Q: What does RPBE give for a thin film exposing the (11-20) face of VN (about 8 Å thick, with titanium in place of the outermost vanadium)?
A: The net magnetization is 0.14 μB/atom.

Q: What does DFT-LDA give for β-Co?
A: The net magnetization is 1.57 μB/atom.
As measured, Co (Fm-3m) has a saturation moment per atom of 1.7 μB (fcc, approximate value).

Task: estimate the DFT-LDA result for the (11-20) surface of CdMnTe2 (P-3m1) (8.1 Å film).
Answer: net magnetization 1.23 μB/atom

Task: estimate the DFT-LDA result for a freestanding sheet of alpha-TiCl<sub>3</sub> (number of layers: 2).
Answer: net magnetization 0.25 μB/atom

Task: estimate the r2SCAN meta-GGA result for PtFeAs (No. 189).
Answer: net magnetization 1.04 μB/atom

Q: What does r2SCAN meta-GGA give for NiPdFeMn (No. 99)?
A: The net magnetization is 1.99 μB/atom.

Q: What does PBE+D3(BJ) give for a sheet of CuNi2I6 (C2/m) (1 layer) (remark: not the ground state)?
A: The net magnetization is 0.39 μB/atom.

Task: estimate the DFT (PBE) result for the (001) surface of Fe (Fm-3m) (10.2 Å film).
Answer: net magnetization 1.82 μB/atom

Q: What does DFT (PBEsol) give for the (10-10) surface of CoPd (P63/mmc) (6.9 Å film)?
A: The net magnetization is 1.12 μB/atom.

Task: estimate the AM05 result for a thin film exposing the (010) face of TiSi (about 8 Å thick, with molybdenum in place of the outermost titanium).
Answer: net magnetization 0.00 μB/atom

Task: estimate the rVV10 result for RuZrTi<sub>2</sub>O<sub>8</sub> (No. 71).
Answer: net magnetization 0.17 μB/atom

Task: estimate the LDA (VWN) result for the (110) NiFe<sub>2</sub>Ru surface (No. 123) (4.2-Å-thick slab).
Answer: net magnetization 1.70 μB/atom

Q: What does DFT (PBEsol) give for Fe<sub>2</sub>BiTiO<sub>6</sub> (No. 146) (remark: not the ground state)?
A: The net magnetization is 0.90 μB/atom.

Q: What does DFT (PBEsol) give for a thin film exposing the (110) face of AuTi (about 7 Å thick, with palladium in place of the outermost gold)?
A: The net magnetization is 0.30 μB/atom.

Q: What does PW91 give for the (010) surface of Co2AgCu (Cm) (7.7 Å film)?
A: The net magnetization is 0.83 μB/atom.

Q: What does r2SCAN meta-GGA give for tetragonal TiEuO<sub>3</sub>?
A: The net magnetization is 1.39 μB/atom.
When it is measured, the saturation moment per atom is 1.386 μB (powder, in a saturating field, 1.3 K, saturation magnetisation above 1.4 T).

Q: What does r2SCAN meta-GGA give for MnBi (P63/mmc)?
A: The net magnetization is 1.83 μB/atom.
Experimentally, it has a saturation moment per atom of 1.98 μB (0 K).

Task: estimate the DFT (PBEsol) result for the (11-20) CuNiFe surface (No. 156) (5.0-Å-thick slab).
Answer: net magnetization 1.13 μB/atom

Q: What does r2SCAN meta-GGA give for VTiO<sub>4</sub> (No. 119)?
A: The net magnetization is 0.17 μB/atom.

Task: estimate the PW91 result for MnZrSrBaO<sub>6</sub> (No. 47) (remark: not the ground state).
Answer: net magnetization 0.30 μB/atom

Task: estimate the DFT (PBE) result for the (001) CoMnLi<sub>2</sub>As<sub>2</sub> surface (No. 115) (18.7-Å-thick slab) (remark: doubtful).
Answer: net magnetization 0.26 μB/atom

Task: estimate the r2SCAN meta-GGA result for the (0001) hcp Ni surface (No. 194) (6.0-Å-thick slab).
Answer: net magnetization 0.80 μB/atom

Q: What does DFT-LDA give for the (010) NiCoFe surface (No. 44) (3.5-Å-thick slab)?
A: The net magnetization is 1.66 μB/atom.

Q: What does PBE+D3(BJ) give for ZrVAs2Cl2 (Pm)?
A: The net magnetization is 0.16 μB/atom.